hexagonal In₂Pt₃(0001) (space group P6₃/mmc, #194), 6.9 Å thick | PBE | E_vac − E_F: 4.77 eV
3R-WS2 (space group R3m), sheet, 3 layers | rSCAN (remark: doubtful) | electron affinity: 4.00 eV
monoclinic yttrium chloride (space group C2/m, #12), freestanding sheet, 2-layer | LAK | electron affinity: 3.27 eV
trigonal GaCu₂AlO₄ (space group P3̄m1, #164), In_Ga, 1/4 substitution | HSE06 | calculated largest energy gap near the Fermi level: 2.771 eV | calculated ε(lowest unoccupied) − ε(highest occupied): 2.771 eV [expt.: undoped CuAl0.5Ga0.5O2 (alloy, R-3m): band gap = 2.84 eV (optical absorption)]
Al₂Ti, slab model of the (010) surface, approx. thickness 12 Å, Co instead of the outermost Al | PBE | D(E) averaged from about 0.2 eV below to about 0.2 eV above E_F: 0.922 states/eV per atom
TiAlO3 (space group R3c) | PBEsol | calculated density: 4.311 g/cc | average nearest-neighbor distance ⟨d_NN⟩: 1.898 Å | length of lattice vector a: 4.959 Å | unit-cell parameter c: 13.33 Å | average distance from Al to its 6 nearest neighbors: 1.932 Å | average distance from Ti to its 6 nearest neighbors: 2.040 Å
monoclinic Sc₂SbAsSe₄Te₂ (space group Pm, #6) | PBE+D3(BJ) | cell volume per atom: 25.2 Å³ per atom
orthorhombic PtTiSi₂(010) (space group Pmc2₁, #26), 9.4 Å thick | PBE | D(E) averaged from about 0.2 eV below to about 0.2 eV above E_F: 0.578 states/eV per atom